Simulation summary

Formula & measured & Theory & Atomic volume [Å³/atom] \\
\hline
monoclinic CoAs$_{2}$ & volume = 15.42 Å³/atom (diffraction) & r2SCAN & 15.3 \\